Calculated properties

Heusler CuAuZn2 was studied in DFT (PBE), where its average volume per atom equals 14.7 Å³ per atom. In experiments on CuAuZn2 (Fm-3m), the volume is 14.26 Å³/atom (diffraction). Within DFT (PBEsol), C1 Ge2 Si3 (I-4m2, #119) is found to have an average volume per atom of 17.1 Å³ per atom. O4 Ru1 W1 (Cmmm, #65) was studied in DFT (PBEsol), where its average volume per atom equals 10.7 Å³ per atom. Ag1 Au2 Pd3 (Amm2, #38) was studied in DFT (PBEsol), where its average volume per atom equals 15.7 Å³ per atom. Within rigid-ion Morse (force field), Mg1 O1 is found to have an average volume per atom of 9.5 Å³ per atom. In experiments on it, the volume is 9.35 Å³/atom (300 K, diffraction). Cd3 Te4 Zn1 (P-43m, #215) was studied in PET-MAD-S 1.6 (machine-learned potential), where its average volume per atom equals 33.4 Å³ per atom. LiAg3C2O6 (P1) was studied in DFT (PBEsol), where its average volume per atom equals 11.9 Å³ per atom. Bi1 S3 Sb3 Te3 (Cm, #8) was studied in PBE+D3(BJ), where its average volume per atom equals 27.7 Å³ per atom. Ga5AlAs6 (C222) was studied in DFT (r2SCAN), where its average volume per atom equals 22.8 Å³ per atom. Al1 In1 N2 (Pna21, #33) was studied in DFT (PBE), where its average volume per atom equals 13.2 Å³ per atom. TaP4 (P4/mmm) was studied in MACE-MPA-0 (machine-learned potential), where its average volume per atom equals 16.8 Å³ per atom. ScCdInO4 (R3m) was studied in MACE-MPA-0 (machine-learned potential), where its average volume per atom equals 14.2 Å³ per atom.